orthorhombic Cu2SiS3 (Cmc21)
functional: r2SCAN
net magnetic moment: 0.00 μB/atom

orthorhombic PIBr2 (Pnma)
functional: r2SCAN+D4
net magnetic moment: 0.00 μB/atom

triclinic Ni3Ir5Al3Si5 (P1)
functional: r2SCAN
net magnetic moment: 0.00 μB/atom

tetragonal MnTiO4 (I41/a)
functional: r2SCAN
net magnetic moment: 0.00 μB/atom

rhombohedral ferrous chloride (R-3)
functional: PBE
net magnetic moment: 0.44 μB/atom
measured: FeCl2 (R-3m): saturation moment per atom 1.467 μB (single crystal, in a saturating field, 4.2 K, saturation magnetisation above the metamagnetic transition)

orthorhombic KCu3S3 (Fmmm)
functional: r2SCAN+rVV10
net magnetic moment: 0.00 μB/atom

YH (Fm-3m)
functional: r2SCAN
net magnetic moment: 0.00 μB/atom

tetragonal ZrMnFePd5 (I4mm)
functional: r2SCAN
remark: the magnetic order is undecided
net magnetic moment: 0.09 μB/atom

PtAu3 (R-3m)
functional: r2SCAN
net magnetic moment: 0.00 μB/atom

monoclinic BaCo3O4 (P2/m)
functional: r2SCAN+U
net magnetic moment: 0.00 μB/atom

monoclinic CsTl3F4 (Cm)
functional: r2SCAN
net magnetic moment: 0.00 μB/atom

hexagonal CoPt (P63/mmc)
functional: r2SCAN
net magnetic moment: 1.16 μB/atom
measured: CoPt (tetragonal, P4/mmm): saturation moment per atom 1.18 μB (low temperature)

orthorhombic BaNiO2 (Cmcm)
functional: r2SCAN
net magnetic moment: 0.00 μB/atom

tetragonal SrIr2Pt2Si4 (P42mc)
functional: r2SCAN
net magnetic moment: 0.00 μB/atom

trigonal CsAlSbCl7 (P3m1)
functional: PBE
net magnetic moment: 0.00 μB/atom

orthorhombic CaAu4In (Cmmm)
functional: r2SCAN
net magnetic moment: 0.00 μB/atom